Benchmark for MgHoSn (I4/mmm)

Lattice constant c
- calculated, PBEsol: 15.92 Å
- experiment: 15.784 Å (powder X-ray diffraction)

Lattice constant a
- calculated, PBEsol: 4.371 Å
- experiment: 4.358 Å (powder X-ray diffraction)